Calculated properties

GGA-PBEsol gives gamma-TiAl (P4/mmm) (at 15 GPa) a DOS near EF (about ±0.2 eV) of 0.846 states/eV per atom, an average electron speed at the Fermi level of 3.929 10⁵ m/s, an isotropically averaged Drude plasma energy of 5.338 eV, an intraband plasma frequency ωp (E ∥ ab) of 5.505 eV, a c-axis unscreened plasma energy of 4.989 eV and a mean ρ0 × λ over crystal directions of 7.840 10⁻¹⁶ Ω m².

AM05+SOC predicts that theta-tantalum nitride ([11̄00] axis strained by +2.25%, remaining dimensions unchanged) has a computed bandgap energy of 0.00 eV. Measurements on unstrained TaN (ε, hexagonal B35) find a band gap of 0 eV (a metal, no gap).

PBEsol on HSE06 bands with spin–orbit coupling predicts that B₂AsSb (P4̄m2, tetragonal) (+1% isotropic strain within the (100) plane) (remark: doubtful) has a spherically averaged electron mobility μn (300 K) of 616.0 cm² V⁻¹ s⁻¹, a mean μe in the strained plane at 300 K of 685.2 cm² V⁻¹ s⁻¹, an electron mobility perpendicular to the strained plane at 300 K of 477.5 cm² V⁻¹ s⁻¹, a directionally averaged hole mobility at 300 K of 3235 cm² V⁻¹ s⁻¹, a mean μp within the strained plane at T = 300 K of 2141 cm² V⁻¹ s⁻¹ and a hole drift mobility perpendicular to the plane of strain (T = 300 K) of 5424 cm² V⁻¹ s⁻¹.

GGA-PBEsol predicts that WV2 (Fd-3m) has a lowest q = 0 optical phonon frequency ν_opt (minus sign if imaginary) of 150.7 cm^-1, an electron-phonon interaction constant lambda of 0.313 and an electron mean free path λ (300 K) of 8.586 nm.

GGA-PBEsol predicts that PtLi (P6̄m2, hexagonal) (remark: without LO-TO splitting) has a maximum zone-center phonon frequency (no LO-TO splitting) of 436 cm^-1.

PBE0@PBE predicts that T2-Al₂MgC₂ (P3̄m1, trigonal) has a computed lowest direct bandgap of 4.552 eV.

GGA-PBE predicts that WC-type molybdenum phosphide has a DOS near EF (about ±0.2 eV) of 0.384 states/eV per atom, an average electron speed at the Fermi level of 6.271 10⁵ m/s, an isotropically averaged Drude plasma energy of 5.532 eV, an intraband plasma frequency ωp (E ∥ ab) of 5.229 eV, a c-axis unscreened plasma energy of 6.094 eV and a mean ρ0 × λ over crystal directions of 11.10 10⁻¹⁶ Ω m².

GGA-PBE predicts that ordered Mg₀.₅Zn₀.₅Se (R3̄m, rhombohedral) (uniaxial strain ε = -3.6% along [0001]) has a computed lowest direct bandgap of 0.480 eV.

r²SCAN predicts that Pt₂AgTi (P6̄m2, hexagonal) (at the lattice parameters of TiAgAl₂) has a computed bandgap energy of 0.00 eV.

HSE06@PBE gives ordered Ga₀.₂₅Al₀.₇₅N (I4̄2m, tetragonal) (-1.5% isotropic strain within the (100) plane) a computed bandgap energy of 4.58 eV. In experiments on Ga0.25Al0.75N (alloy, wurtzite, P63mc), the band gap is 5.25 eV (film, 300 K, deep-UV photoluminescence).

GGA-PBEsol gives ZnCdSnTe₃ (P3m1, trigonal) (remark: without LO-TO splitting) a maximum zone-center phonon frequency (no LO-TO splitting) of 167 cm^-1.

SevenNet-0 (machine-learned potential) gives NbAlC (P4/nmm) an atomic volume of 12.9 Å3/atom.

WC gives MgZnSSe (P3m1) an atomic volume of 23.1 Å3/atom.

DFT-LDA predicts that L12 Pd₃Ti (uniaxial strain ε = +0.8% along [001]) has an average electron speed at the Fermi level of 2.589 10⁵ m/s, a strain energy per atom of 0.548 meV atom⁻¹ and a tension-positive uniaxial stress of 1.628 GPa.

GGA-PBEsol predicts that sodium (P6₃/mmc, hexagonal) has a volumetric mass density of 1.049 g/cm3, an average distance from each atom to its closest neighbor of 3.685 angstrom, a lattice constant a of 3.685 angstrom, a unit-cell edge length c of 6.192 angstrom and a minimum distance from Na to any other atom of 3.685 angstrom. In the lab, it shows a density of 1.009 g/cm³ (hcp, 5 K, X-ray) and a = 3.767, c = 6.154 Å (α, hP2, below 36 K).

PBEsol on HSE06 bands with spin–orbit coupling predicts that ordered In₀.₅Al₀.₅N (R3m, rhombohedral) (+0.5% isotropic strain within the (0001) plane) has a spherically averaged electron mobility μn (300 K) of 1231 cm² V⁻¹ s⁻¹, a mean μe in the strained plane at 300 K of 1167 cm² V⁻¹ s⁻¹, an electron mobility perpendicular to the strained plane at 300 K of 1358 cm² V⁻¹ s⁻¹, a directionally averaged hole mobility at 300 K of 51.73 cm² V⁻¹ s⁻¹, a mean μp within the strained plane at T = 300 K of 70.36 cm² V⁻¹ s⁻¹ and a hole drift mobility perpendicular to the plane of strain (T = 300 K) of 14.47 cm² V⁻¹ s⁻¹.

GGA-PBEsol gives sodium chloride (-0.75% isotropic strain within the (001) plane) (remark: doubtful; without LO-TO splitting) a maximum zone-center phonon frequency (no LO-TO splitting) of 182 cm^-1. Experimentally, NaCl (Fm-3m) has a highest zone-centre phonon of 164 cm⁻¹ (film, far-infrared transmission).

GGA-PBEsol gives ordered Ga₀.₅In₀.₅N (I4̄2d, tetragonal) an atomic volume of 13.3 Å3/atom.

r²SCAN gives Al₂AgTi (P4/mmm, tetragonal) a lowest q = 0 optical phonon frequency ν_opt (minus sign if imaginary) of 96.74 cm^-1, a phonon contribution to the basal-plane electrical resistivity at 300 K of 26.04 μΩ-cm, a phonon contribution to the c-axis resistivity at 300 K of 28.76 μΩ-cm, an electron-phonon interaction constant lambda of 0.471 and an electron mean free path λ (300 K) of 5.617 nm.

SCAN predicts that GaBAs₂ (P4̄m2, tetragonal) has an atomic volume of 17.8 Å3/atom.

GGA-PBE gives B1 yttrium monosulfide a DOS near EF (about ±0.2 eV) of 0.459 states/eV per atom and an average electron speed at the Fermi level of 8.639 10⁵ m/s.

HSE predicts that cooperite (platinum(II) sulfide) has a computed lowest direct bandgap of 1.803 eV. In experiments on it, the optical gap is 0.8 eV (300 K, direct).

GGA-PBEsol gives AgLiGe (P6₃mc, hexagonal) (at the lattice parameters of LiGaGe) an average distance from each atom to its closest neighbor of 2.585 angstrom and an average Ag-site bond length (7 nearest neighbors) of 2.641 angstrom.

MACE-MPA-0 (machine-learned potential) gives ordered Hf₀.₅Zr₀.₅B (P4/mmm, tetragonal) an atomic volume of 14.6 Å3/atom.

GGA-PBEsol gives zinc telluride an atomic volume of 27.9 Å3/atom. As measured, it has a volume of 28.22 Å³/atom (diffraction).

GGA-PBEsol gives gallium arsenide a κl,avg (300 K) of 35.56 W/(m K). In the lab, it shows a thermal conductivity of 0.46 W/(cm K) (high resistivity).

HSE06@PBE predicts that YNaSe₂ (R3̄m, rhombohedral) (-2.4% isotropic strain within the (0001) plane) has a computed lowest direct bandgap of 3.558 eV.

PET-OMat-S (machine-learned potential) predicts that sodium indate (R3̄m, rhombohedral) (uniaxial strain ε = +1% along [0001]) has an atomic volume of 13.0 Å3/atom.

GLLB-SC predicts that β-cristobalite silica (I4̄2d, tetragonal) (+2.25% biaxial strain in (001), no Poisson relaxation) has a computed bandgap energy of 10.23 eV. As measured, unstrained SiO2 (amorphous, fused silica) has a band gap of 9.0 eV (298 K).

PET-OMAD-S (machine-learned potential) gives rock-salt MgS (Fm-3m) (at 15 GPa) a G_Hill of 84.19 GPa, a Young's modulus (Voigt–Reuss–Hill average) of 214.9 GPa, an elastic tensor component C11 of 310.6 GPa, an elastic tensor component C12 of 85.03 GPa, an elastic tensor component C44 of 69.14 GPa and a Poisson's ratio νH in the Hill approximation of 0.276.

r²SCAN gives NiCoGe₂ (P4/mmm, tetragonal) (at the lattice parameters of CoNiSi₂) a computed bandgap energy of 0.00 eV.

GGA-PBE gives MoHfN₂ (P6̄m2, hexagonal) a computed bandgap energy of 0.00 eV.